| Crystal | Symmetry | Method | Remark | Cell volume per atom [Å3/atom] | observed |
|---|---|---|---|---|---|
| LaRh | P2₁/m | optB88-vdW | - | 24.4 | - |
| CuNi₃V₄O₁₄ | P1 | DFT-PBEsol | doubtful | 12.9 | - |
| Ti₃Ni₃GeSi₂ | P6̄2m | DFT-PBEsol | - | 13.1 | - |
| Sr₃IrN₃ | P6₃/m | DFT-r2SCAN | - | 19.4 | - |
| AgSn₄ | Ccce | vdW-DF | - | 28.8 | - |
| BiCoO₃ | Pnma | DFT-r2SCAN | - | 10.9 | - |
| SrAuZn₂Ge | Fmm2 | DFT-HSE06 | - | 20.9 | - |
| Cu₃Se₂Cl₂ | I2₁3 | MACE-MPA-0 (machine-learned potential) | - | 23.4 | - |
| ordered Hf₀.₅Ti₁.₅MoC₂N | C2 | DFT-r2SCAN | - | 10.4 | - |
| Nb2Ni3Si | P63/mmc | PET-OMat-S (machine-learned potential) | - | 13.1 | - |
| LiSiGeAs3 | Cc | DFT-HSE06 | - | 22.2 | - |
| Ga₄NPAs₂ | I4̄2m | DFT-HSE06 | - | 18.8 | - |
| Sn₂PtS₂Se₄ | Cm | r²SCAN+D3(BJ) | - | 23.8 | - |
| Sr₂RuCuZn₆ | C2/m | PET-OMat-S (machine-learned potential) | - | 21.3 | - |
| NbW2Mo3 | Cmmm | r²SCAN+SOC | - | 16.1 | - |
| Sn4Ge2PbSi | Cm | DFT-r2SCAN | - | 30.6 | - |
| Ca₂PtO₄ | Pbam | DFT-PBEsol | - | 12.4 | - |
| Rb₂CaZn₂S₄ | C2/m | PET-OMat-S (machine-learned potential) | - | 25.8 | - |
| ordered Ga₀.₂Al₀.₈P₀.₈Sb₀.₂ | C2 | PET-OMAD-S+D3(BJ) (machine-learned potential) | - | 21.3 | - |
| trigonal BaSi₂ | P3̄m1 | DFT (LDA) | - | 24.3 | volume = 25.20 Å³/atom (diffraction) |
| Cu2SiSe3 | Cm | PET-OMat-S (machine-learned potential) | - | 21.3 | - |
| AlB₃P₂As₂ | P3m1 | DFT-PBEsol | - | 14.4 | - |
| MgCdAgInS₄ | Cm | DFT-PBEsol | - | 23.7 | - |
| Ti₃TaMo₈ | Immm | SG4 | - | 15.5 | - |
| SrCa₈Pd₆ | R3̄ | DFT-PBEsol | - | 25.7 | - |
| Zr₄ZnGaC₂ | P6̄m2 | DFT-PBEsol | - | 16.6 | - |
| LaYScGa₂ | F222 | PET-MAD-S 1.6 (machine-learned potential) | - | 25.7 | - |
| Ir₄Al₂InSn₃ | Pm | PET-OMat-S (machine-learned potential) | - | 18.7 | - |
| Y₆N₅F | C2/m | DFT-PBEsol | - | 14.3 | - |
| Pd₃Pb | R3̄m | SCAN+rVV10 | - | 16.5 | Pd3Pb (Pm-3m): volume = 16.16 Å³/atom (diffraction) |
| ScZr₂Zn₅ | I4/mmm | DFT-PBEsol | - | 16.6 | - |
| HfSi | Fm3̄m | AM05 | - | 18.5 | HfSi (Pnma): volume = 16.97 Å³/atom (diffraction) |